DFT results

rhombohedral RbRhO2 (rubidium rhodium oxide) (R-3m, No. 166)
functional: PET-MAD-S 1.6+D3(BJ) (machine-learned potential)
remark: without LO-TO splitting
highest zone-center phonon: 492 cm-1

AuAg (Pmmn)
functional: PET-OMat-S (machine-learned potential)
formation energy: -0.05 eV/atom
experiment: Ag0.5Au0.5 (alloy, Fm-3m): formation enthalpy = -0.95 kcal/mol (solid solution)

BeZn3S4 (I-42m)
functional: hybrid DFT (HSE06)
theoretical band gap: 4.02 eV

monoclinic CsKAuSb (cesium potassium gold antimonide) (P21/m, No. 11)
functional: DFT (r2SCAN)
density: 5.357 g/cm³
mean distance to the nearest neighbour: 3.154 Å
lattice constant a: 6.341 Å
lattice constant b: 6.902 Å
lattice constant c: 7.442 Å
β of the conventional cell: 110.9 °

tetragonal Mg2Ge (magnesium germanide) (P4/nmm, No. 129)
functional: DFT (r2SCAN)
volume: 20.2 Å³/atom

rhombohedral K4HgSb2 (potassium mercury antimonide) (R-3m, No. 166)
functional: DFT-PBEsol
lowest optical phonon at the zone centre (negative if imaginary): 23.21 cm⁻¹

tetragonal MnRh2Al3 intermetallic (P4/mmm, No. 123), +1.5% biaxial strain in the (001) plane
functional: PBEsol+SOC
magnetic moment: 0.34 μB/atom

tetragonal PbCl4 (lead chloride) (I-42m, No. 121), at 3 GPa
functional: PBEsol+D3(BJ)
volume: 24.5 Å³/atom
experiment: PbCl4 (C2/c) at ambient pressure: volume = 30.40 Å³/atom (150 K, diffraction)

tetragonal WIr4Al3 intermetallic (P4/mmm, No. 123)
functional: PET-OMat-S (machine-learned potential)
remark: without LO-TO splitting
highest zone-center phonon: 422 cm-1

β-Ge3N4
functional: DFT (r2SCAN)
volume: 12.3 Å³/atom

cubic CdO (cadmium oxide) (Fm-3m, No. 225), -1.6% biaxial strain in the (001) plane
functional: hybrid DFT (HSE06)
remark: without LO-TO splitting
highest zone-center phonon: 293 cm-1
experiment: unstrained CdO (rocksalt, Fm-3m): highest zone-centre phonon = 262 cm⁻¹ (infrared measurements)

cubic KTaF6 (potassium tantalum fluoride) (Fm-3m, No. 225)
functional: r2SCAN+rVV10
formation energy: -3.49 eV/atom

orthorhombic Zn2PN3 (Cmc21, No. 36)
functional: DD-RSH-CAM
theoretical smallest direct gap: 5.782 eV

rhombohedral La2Al2S (lanthanum aluminum sulfide) (R-3m, No. 166), on the lattice of La2Al2Se
functional: DFT (r2SCAN)
resistivity from phonons at 300 K (in the basal plane): 65.98 μΩ cm
resistivity from phonons at 300 K (along c): 64.69 μΩ cm
electron-phonon coupling constant λ: 0.405
electrons' mean free path at 300 K: 5.340 nm

NiGa (Cmcm), on the lattice of NbGa
functional: mBEEF
density of states within about 0.2 eV of the Fermi level: 0.722 states/eV per atom
mean Fermi velocity: 5.001 10⁵ m/s

Zn2VN3 (Cmc21)
functional: PET-MAD-S 1.6+D3(BJ) (machine-learned potential)
volume: 11.3 Å³/atom

pyrochlore La2Hf2O7
functional: SevenNet-l3i5 (machine-learned potential)
formation energy: -3.60 eV/atom

rhombohedral Mg3ZnSe2Te2 (R3m, No. 160), on the lattice of Cd3ZnSe2Te2
functional: DFT (r2SCAN)
theoretical band gap: 1.77 eV

rhombohedral Sn4S7Te (R3m, No. 160)
functional: PET-OMat-S (machine-learned potential)
shear modulus (Hill average): 23.53 GPa
Young's modulus (Hill average): 57.76 GPa
elastic constant C11: 68.33 GPa
elastic constant C12: 16.83 GPa
elastic constant C13: 16.54 GPa
elastic constant C33: 82.44 GPa

rhombohedral MgHgZn3Se5 (magnesium mercury zinc selenide) (R3m, No. 160)
functional: MACE-MPA-0 (machine-learned potential)
formation energy: -0.71 eV/atom

triclinic Ra3Sr3S2O4 (P-1, No. 2)
functional: PET-MAD-S 1.6+D3(BJ) (machine-learned potential)
elastic Debye temperature: 215.7 K

rock-salt TiC (Fm-3m)
functional: DFT (r2SCAN)
resistivity at 300 K: 11.8 μΩ cm
experiment: resistivity = 68 μΩ cm (face-centred cubic, 298 K)

monoclinic Pt4AlGe3 (platinum aluminum germanide) (Pm, No. 6)
functional: DFT-PBEsol
remark: doubtful: the cell and its end members may not have kept one structure
energy of mixing from PtGe and PtAl in the Pnma structure: -23.57 meV/atom

orthorhombic Ta5Pb intermetallic (Cmmm, No. 65)
functional: DFT-PBEsol
formation energy: 0.15 eV/atom